With GGA-PBE, we obtain for WAl5 (space group P6_322, hexagonal) a unit-cell parameter a of 4.910 Å and a lattice parameter c of 8.887 Å.
With GGA-PBE, we obtain for ordered Mg0.125Zn0.875O (space group Pm, monoclinic) a unit-cell parameter a of 7.766 Å, a lattice parameter b of 3.293 Å, a lattice parameter c of 7.766 Å and an interaxial angle β in the conventional cell of 94.19 deg.
With r²SCAN, we obtain for a Se(N) center (next to 4 Hf and 2 Nb) in Hf3NbN4 (space group Pm-3m, cubic) (6.25% Se-doped) a unit-cell parameter a of 4.559 Å, an average distance from the impurity site to the 6 nearest atoms of 2.536 Å and a ΔV/V (per-atom volumes) of 4.794 %.
With GGA-PBEsol, we obtain for RuCuAg (space group I4mm) a unit-cell parameter a of 2.621 Å and a lattice parameter c of 12.05 Å.
Calculations on a 2D sheet of PtPdSe2TeS with r²SCAN yield a unit-cell parameter a of 5.664 Å, a lattice parameter b of 5.889 Å, an average nearest-neighbor distance ⟨d_NN⟩ of 2.377 Å, a thickness excluding van der Waals radii of 1.812 Å, an average distance between S and its 3 nearest neighbours of 2.321 Å and an average distance between Te and its 3 nearest neighbours of 2.566 Å.
With GGA-PBE, we obtain for ordered Sc0.4In0.2Al0.4N (space group Cm, monoclinic) a unit-cell parameter a of 10.25 Å, a lattice parameter b of 3.085 Å, a lattice parameter c of 7.661 Å, a ρ of 5.091 g/cm^3, an average nearest-neighbor distance ⟨d_NN⟩ of 2.090 Å and an interaxial angle β in the conventional cell of 117.7 deg.
Calculations on a film, in (110) orientation, of AlAs (~10 Å thick) with GGA-PBE yield a unit-cell parameter a of 4.054 Å, a lattice parameter b of 5.734 Å, an average nearest-neighbor distance ⟨d_NN⟩ of 2.464 Å and a thickness excluding van der Waals radii of 8.557 Å.
With GGA-PBE, we obtain for MoAl2 (space group Cmmm) a unit-cell parameter a of 4.120 Å, a lattice parameter b of 12.10 Å, a lattice parameter c of 3.679 Å, a ρ of 5.428 g/cm^3, an average nearest-neighbor distance ⟨d_NN⟩ of 2.627 Å and a smallest interatomic separation of 2.557 Å.
Calculations on PbF2 (space group P4_12_12, tetragonal) with r²SCAN yield a unit-cell parameter a of 5.109 Å, a lattice parameter c of 8.109 Å, a ρ of 7.694 g/cm^3, an average nearest-neighbor distance ⟨d_NN⟩ of 2.326 Å and a smallest interatomic separation of 2.326 Å. Measurements on PbF2 (phase not stated) find a density of 8.24 g/cm³ (293 K, one of two values).
With GGA-PBEsol, we obtain for a B(C) center (site 3 of 3) in GeSi8C3 (space group P3m1, trigonal) (1 in every 9 substituted) a unit-cell parameter a of 3.393 Å, a lattice parameter c of 17.87 Å, an average distance from the impurity site to the 4 nearest atoms of 2.053 Å and a ΔV/V (per-atom volumes) of 0.888 %.
With r²SCAN, we obtain for löllingite-type RuAs2 a unit-cell parameter a of 5.434 Å, a lattice parameter b of 6.203 Å and a lattice parameter c of 3.001 Å. In the lab, it shows a = 5.41, b = 6.17 Å (on the paper's own axes).
With GGA-PBEsol, we obtain for ReSTe (space group F-43m) a unit-cell parameter a of 10.03 Å, a ρ of 9.117 g/cm^3, an average nearest-neighbor distance ⟨d_NN⟩ of 2.483 Å and a smallest interatomic separation of 2.329 Å. Experimentally, it has a = 10.057 Å (diffraction).
With GGA-PBEsol, we obtain for a Cd(Al) center in ordered Ga0.5Al0.5As0.25P0.75 (space group Fmm2, orthorhombic) (1 in every 8 substituted) a unit-cell parameter a of 7.822 Å, a lattice parameter b of 7.768 Å, a lattice parameter c of 11.12 Å, an average distance from the impurity site to the 4 nearest atoms of 2.522 Å and a ΔV/V (per-atom volumes) of 1.103 %.
Calculations on ordered YSc0.5Al0.5N2 (space group R-3m, rhombohedral) with GGA-PBE yield a unit-cell parameter a of 3.283 Å and a lattice parameter c of 31.76 Å.
With DFT-LDA, we obtain for a C(N) center (site 1 of 4) in ordered MgGe0.5Si0.5N2 (space group Pc, monoclinic) (1 in every 16 substituted) a unit-cell parameter a of 5.043 Å, a lattice parameter b of 5.408 Å, a lattice parameter c of 8.243 Å, an average distance from the impurity site to the 4 nearest atoms of 2.017 Å and a ΔV/V (per-atom volumes) of 1.173 %.
Calculations on Pt3PdSi4 (space group Pm, monoclinic) (at a (010) biaxial strain of +1%, indices referred to the ordered structure's axes) with GGA-PBEsol yield a unit-cell parameter a of 5.631 Å, a lattice parameter b of 3.524 Å and a lattice parameter c of 6.018 Å.
With GGA-PBE, we obtain for a Sb(Pb) center in PbS (space group I4/mmm, tetragonal) (biaxial ε_∥ = -0.5% on (001), 6.25% Sb) a unit-cell parameter a of 4.228 Å, a lattice parameter c of 6.001 Å, an average distance from the impurity site to the 6 nearest atoms of 2.881 Å and a ΔV/V (per-atom volumes) of -0.235 %.
With GGA-PBEsol, we obtain for HfTa2C3 (space group P-3m1, trigonal) a unit-cell parameter a of 3.180 Å, a lattice parameter c of 7.786 Å, a ρ of 14.04 g/cm^3, an average nearest-neighbor distance ⟨d_NN⟩ of 2.239 Å and a smallest interatomic separation of 2.229 Å.
With GGA-PBEsol, we obtain for Y2HfTiO7 (space group Cm, monoclinic) a unit-cell parameter a of 6.745 Å, a lattice parameter b of 9.394 Å and a lattice parameter c of 5.381 Å.
Calculations on ordered W0.5Mo0.5S1.5Se0.5 (space group P3m1, trigonal) with PBE+D3(BJ) yield a unit-cell parameter a of 3.182 Å and a lattice parameter c of 24.56 Å.
Calculations on a Bi(Sn) center in atokite (Pd3Sn) (1 in every 8 substituted) with r²SCAN yield a unit-cell parameter a of 4.018 Å, an average distance from the impurity site to the 12 nearest atoms of 2.878 Å and a ΔV/V (per-atom volumes) of 0.749 %.
With GGA-PBEsol, we obtain for Ga3As2Sb (space group P3m1, trigonal) a unit-cell parameter a of 4.127 Å, a lattice parameter c of 10.11 Å, a ρ of 5.352 g/cm^3, an average nearest-neighbor distance ⟨d_NN⟩ of 2.491 Å and a smallest interatomic separation of 2.459 Å.
With PBE+D3(BJ), we obtain for a Zn(Ga) center in ordered In0.5Ga0.5Se (space group P-3m1, trigonal) (1-in-8 doping, with -1.2% equibiaxial strain parallel to (0001)) a unit-cell parameter a of 3.847 Å, a lattice parameter c of 16.31 Å, an average distance from the impurity site to the 4 nearest atoms of 2.500 Å and a ΔV/V (per-atom volumes) of -1.922 %.
With PBE+D3(BJ), we obtain for ordered In0.75Ga0.25Te0.25Se0.75 (space group P3m1, trigonal) a unit-cell parameter a of 4.050 Å and a lattice parameter c of 16.59 Å.
With DFT-LDA, we obtain for Sc2TiSiO7 (space group Cm, monoclinic) a unit-cell parameter a of 6.345 Å, a lattice parameter b of 8.552 Å, a lattice parameter c of 4.904 Å, a ρ of 3.540 g/cm^3, an average nearest-neighbor distance ⟨d_NN⟩ of 1.763 Å and an interaxial angle β in the conventional cell of 101.6 deg.
Calculations on As substituting for Se in Al2SeS (space group P-6m2) (1 in 8) with PBE+D3(BJ) yield a unit-cell parameter a of 3.655 Å, a lattice parameter c of 15.76 Å, an average distance from the impurity site to the 3 nearest atoms of 2.409 Å and a ΔV/V (per-atom volumes) of -0.712 %.
Calculations on Ce incorporated on the Ge sublattice (site 3 of 5) in ordered Si0.5Ge2.5N4 (space group Pm, #6) (20% Ce) with r²SCAN yield a unit-cell parameter a of 8.217 Å, a lattice parameter b of 3.072 Å, a lattice parameter c of 8.315 Å, an average distance from the impurity site to the 4 nearest atoms of 2.233 Å and a ΔV/V (per-atom volumes) of 6.836 %.
With r²SCAN, we obtain for a Hf(Th) center in ThB6 (space group Pm-3m, cubic) (1 in every 4 substituted) a unit-cell parameter a of 4.109 Å, an average distance from the impurity site to the 24 nearest atoms of 3.090 Å and a ΔV/V (per-atom volumes) of 0.048 %.
Calculations on Pb2F2ClBr (space group P4mm) with GGA-PBEsol yield a unit-cell parameter a of 4.097 Å and a lattice parameter c of 7.450 Å.
With GGA-PBE, we obtain for a Mn(Co) center in Ta4Co2N (space group Fd-3m, cubic) (1 in every 8 substituted) a unit-cell parameter a of 11.60 Å, an average distance from the impurity site to the 12 nearest atoms of 2.754 Å and a ΔV/V (per-atom volumes) of 0.064 %.
Calculations on O substituting for N (next to 3 Zr) in Zr3Si3N8 (space group R3) (1 in 16) with r²SCAN yield a unit-cell parameter a of 9.247 Å, a lattice parameter c of 6.703 Å, an average distance from the impurity site to the 3 nearest atoms of 1.999 Å and a ΔV/V (per-atom volumes) of -0.134 %.
Calculations on a Si(Al) center in AgAl (space group P-6m2, hexagonal) (biaxial ε_∥ = -0.8% on (0001), 5.56% Si) with DFT-LDA yield a unit-cell parameter a of 2.874 Å, a lattice parameter c of 4.372 Å, an average distance from the impurity site to the 12 nearest atoms of 2.811 Å and a ΔV/V (per-atom volumes) of 0.215 %.